DFT results

Compound; Symmetry; System; Theory; Remark; Result; measured
Ca2ScMnO5; No. 46; -; r²SCAN; -; largest spin moment on one atom 3.690 μB; -
SnSe; -; nanosheet, +2% biaxial strain in its plane; PW91; -; ionization potential 4.70 eV; -
kesterite Cu2ZnSnSe4; I-4; +1% biaxial strain in the (100) plane; PBEsol; -; "energy relative to the unstrained cell 0.880 meV/atom; mean in-plane stress, positive in tension 0.673 GPa"; -
TiO2; Fd-3m; -; PBE; -; electron effective mass 0.96 m_e; TiO2 (anatase, I41/amd): electron mass 1 m_e (single crystal)
InGaBi2; No. 160; -1.6% biaxial strain in the (0001) plane; LDA; -; volume 33.1 Å³/atom; -
LiCuB2Si2; No. 164; -; PBE; -; "lattice constant a 3.426 Å; lattice constant c 7.409 Å; density 3.269 g/cm³; mean distance to the nearest neighbour 2.217 Å"; -
Hf5Nb; No. 25; on the lattice of Ti5Nb; PBEsol; -; calculated band gap 0.00 eV; -
HgZn2O3; No. 146; -; SevenNet-0+D3(BJ) (machine-learned potential); without LO-TO splitting; highest zone-center phonon 518 cm-1; -
NdCrS3; Pnma; -; PBE; -; volume 19.0 Å³/atom; -
GaSc4N5; No. 166; -; PBE; -; "lowest optical phonon at the zone centre (negative if imaginary) 92.20 cm⁻¹; mean electronic relative permittivity 10.49; long-wavelength refractive index (mean over directions) 3.239"; -
wurtzite GaP; P63mc; -; HSE06@PBE; -; calculated smallest direct gap 2.030 eV; GaP (wurtzite, P63mc): band gap 2.13 eV (nanostructure, 4 K)
MnZn3; No. 221; -; LDA; not the ground state; magnetic moment 0.42 μB/atom; -
15R-SiC; No. 160; -0.5% biaxial strain in the (0001) plane; r²SCAN; -; static dielectric constant 9.9; unstrained SiC (15R, R3m): static permittivity 9.7 (in the basal plane)
Ru3Ir; Pmm2; -; MACE-MPA-0 (machine-learned potential); -; formation energy -0.04 eV/atom; -
Sc2InGaO6; No. 146; R3 order with 12% unlike pairs; PBE; -; volume 11.8 Å³/atom; -
PdCu2Sn; No. 187; -; LDA; -; formation energy 0.08 eV/atom; -
SnSi4Ge5; No. 82; +1% uniaxial strain along [001]; PBEsol; -; calculated band gap 0.42 eV; -
rock salt HfN; No. 225; -; PBE; -; volume 11.7 Å³/atom; volume 11.53 Å³/atom (diffraction)
rutile MoO2; P42/mnm; -3% uniaxial strain along [110]; PBE; -; volume 11.4 Å³/atom; unstrained MoO2 (P42/mnm): volume 11.02 Å³/atom (diffraction)
NaBiPI; No. 160; -; LDA; -; volume 28.0 Å³/atom; -
Co2Cr3NiO8; R-3m; -; PBE+U; -; magnetic moment 0.29 μB/atom; -
VF2; P42/mnm; -1% biaxial strain in the (001) plane; HSE03; -; calculated band gap 2.77 eV; -
Zn2As3I; C2/c; -; PET-MAD-S 1.6 (machine-learned potential); -; volume 23.7 Å³/atom; -
Ru4SnSi3; No. 146; -; r2SCAN+rVV10; doubtful: the gap is so narrow that the bands may be crossed or inverted; calculated smallest direct gap 0.237 eV; -